Calculated properties

When Sr2Ga3Ge (space group Pmm2, no. 25) is calculated with AM05, the density of states within about 0.2 eV of the Fermi energy is 0.331 states/eV per atom.
We ran r2SCAN on MgLu3C (space group Pm-3m, no. 221) (in the unit cell of MgY3C) and found that its density of states within about 0.2 eV of the Fermi energy is 0.860 states/eV per atom.
We ran LAK on Hf3SSe4Te (space group P3m1, no. 156) (uniaxial strain ε = -1% along [11-20]) and found that its density of states within about 0.2 eV of the Fermi energy is 0.149 states/eV per atom.
In the lab, CaFeO3 (Pnma) shows an ordered moment of 3.5 μB (for Fe, the larger of two Fe moments, in a spiral model, at 15 K, by neutron diffraction, on a powder). When cubic perovskite calcium ferrate(IV) is calculated with WC, the density of states within about 0.2 eV of the Fermi energy is 0.211 states/eV per atom, the near-EF spin polarization is -31.93 % and the maximum spin magnetic moment on a single atom is 2.798 Bohr magnetons.
We ran HSE06 on Ta2Pd (space group P4/nmm, no. 129) and found that its density of states within about 0.2 eV of the Fermi energy is 0.664 states/eV per atom.
When ZrNi2P2 (space group P-3m1, no. 164) is calculated with r2SCAN, the density of states within about 0.2 eV of the Fermi energy is 0.720 states/eV per atom, the ħω_p (directional average) is 5.230 eV, the unscreened plasma energy in the basal plane is 5.017 eV, the ħω_p,c is 5.631 eV, the orientationally averaged ρλ figure of merit is 8.757 10⁻¹⁶ Ω m² and the ρ0λ within the basal plane is 9.332 10⁻¹⁶ Ω m².
We ran LDA on ZrTi3Si2Ge2 (space group Pm, no. 6) and found that its density of states within about 0.2 eV of the Fermi energy is 0.398 states/eV per atom.
When MnV3P2 (space group I4mm, no. 107) is calculated with HSE06, the density of states within about 0.2 eV of the Fermi energy is 0.277 states/eV per atom, the near-EF spin polarization is 6.20 % and the maximum spin magnetic moment on a single atom is 3.994 Bohr magnetons.